First-principles data

[DFT-r2SCAN] orthorhombic Mg₃ZnO₄ (Pmmm, orthorhombic), -1% strain applied along the [010] axis: energy relative to the unstrained cell = 0.779 meV/atom, uniaxial stress, positive in tension = -2.547 GPa
[rev-vdW-DF2] monoclinic Sr₂CaSSe₂ (C2/c, monoclinic) (remark: doubtful): electron effective mass = 0.40 m_e
[MACE-MPA-0 (machine-learned potential)] monoclinic Na₂LaInTe₄ (P2/m, monoclinic) (remark: without LO-TO splitting): highest zone-center phonon = 137 cm-1
[DFT-HSE06] rhombohedral Sn₃MgSSe₃ (R3m, rhombohedral): formation energy = -0.61 eV/atom
[DFT-r2SCAN] delta-Al3Ni2 (P-3m1), -1% uniaxial strain along [11-20]: volume = 13.4 Å³/atom
[DFT-PBEsol] rhombohedral Mg₂Pb₂SnS₅ (R3m, rhombohedral) (remark: without LO-TO splitting): highest zone-center phonon = 315 cm-1
[DFT-r2SCAN] rhombohedral LaYO₂ (R-3m, rhombohedral), P = 4.5 GPa: lowest optical phonon at the zone centre (negative if imaginary) = 96.81 cm⁻¹
[SevenNet-l3i5+D3(BJ) (machine-learned potential)] rhombohedral Bi2Te3 (R-3m), +3% uniaxial strain along [11-20], other dimensions held (remark: without LO-TO splitting): highest zone-center phonon = 134 cm-1 [lab value: unstrained Bi2Te3 (tetradymite, R-3m): highest zone-centre phonon = 134 cm⁻¹ (Raman spectroscopy)]
[DFT-r2SCAN] TiWCu (P4/nmm), +1.2% biaxial strain in the (110) plane: electron-phonon coupling constant λ = 0.272, electrons' mean free path at 300 K = 9.324 nm
[DFT-HSE06] trigonal MgLuCuP₂ (P3m1, trigonal) (remark: doubtful: it includes the strain energy of another functional's geometry): formation energy = -1.02 eV/atom
[DFT-r2SCAN] Zn3BiClI2 (Pm): formation energy = -0.57 eV/atom
[DFT-r2SCAN] tetragonal AlNbO₄ (I-4m2, tetragonal): hole mass (harmonic mean over directions) = 2.850 m_e
[rVV10] orthorhombic BiN₂F₅ (Immm, orthorhombic), under +2.4% shear between [010] and [100]: energy relative to the unstrained cell = 0.228 meV/atom, shear stress = 0.176 GPa
[DFT-HSE06] tetragonal NbCu₂Ag (P4/mmm, tetragonal): lowest optical phonon at the zone centre (negative if imaginary) = 89.81 cm⁻¹
[MACE-MPA-0 (machine-learned potential)] cubic ScMnNiPt (F-43m, cubic) (remark: without LO-TO splitting): highest zone-center phonon = 241 cm-1
[N12] zinc-blende GaSb (F-43m, cubic): volume = 28.6 Å³/atom